First-principles data

Measurements on Sr2CuTeO6 (I4/m) find an ordered moment of 0.69 μB (for Cu, at 1.5 K, by neutron diffraction). At the DFT (PBEsol) level, Sr2CuTeO6 [#87] shows a largest local magnetic moment (spin contribution) of 0.590 μB. At the MACE-MPA-0 (machine-learned potential) level, BiSbO2Se2 [#65] (remark: doubtful: it relaxed to a cell whose proportions differ from the given one's by over 8%) shows a cell volume per atom of 21.7 Å³/atom. At the PET-OMat-S (machine-learned potential) level, HfMn5O6 [#174] (remark: not the ground state) shows a Voigt–Reuss–Hill shear modulus of 33.06 GPa, a Young's modulus (Voigt–Reuss–Hill average) of 90.96 GPa, an elastic modulus C11 of 165.1 GPa, an elastic modulus C12 of 123.3 GPa, an elastic modulus C13 of 59.40 GPa and an elastic modulus C33 of 286.9 GPa. At the WC level, InGaAl4P6 [#21] (uniaxial strain ε = -1.5% along [010]) shows an effective mass of electrons of 0.34 m0. At the DFT (PBE) level, Au2AgSn [#187] shows an average DOS within approximately ±0.2 eV of the Fermi level of 0.467 states/eV per atom and a mean magnitude of the group velocity on the Fermi surface of 8.058 10⁵ m/s. According to GFN1-xTB (tight binding), Ge4Si3 [#160] ((0001) biaxial strain, ε = -1.2%) has a cell volume per atom of 22.9 Å³/atom. At the vdW-DF-cx level, a 2D sheet of BiSbTe3 (remark: doubtful) shows an E_vac − E_VBM of 5.20 eV. According to RPBE, ZrWS2 [#25] (uniaxial strain ε = -3% along [010]) has an average DOS within approximately ±0.2 eV of the Fermi level of 0.514 states/eV per atom and a mean magnitude of the group velocity on the Fermi surface of 4.666 10⁵ m/s. At the MACE-MPA-0 (machine-learned potential) level, TaSi3C4 [#156] shows a cell volume per atom of 11.5 Å³/atom. According to DFT-LDA, SnSSe [#7] (remark: doubtful: it includes the strain energy of another functional's geometry) has a relative energy E_rel (reference: I212121 ordering) of 1.392 meV/atom. At the DFT (PBE) level, HfGe2SiO8 [P2] shows a static relative permittivity of 18.4. At the r²SCAN+rVV10 level, VPtS2Se2 [#10] shows an average DOS within approximately ±0.2 eV of the Fermi level of 0.479 states/eV per atom, a degree of spin polarisation around EF of 52.70 % and a largest local magnetic moment (spin contribution) of 1.466 μB.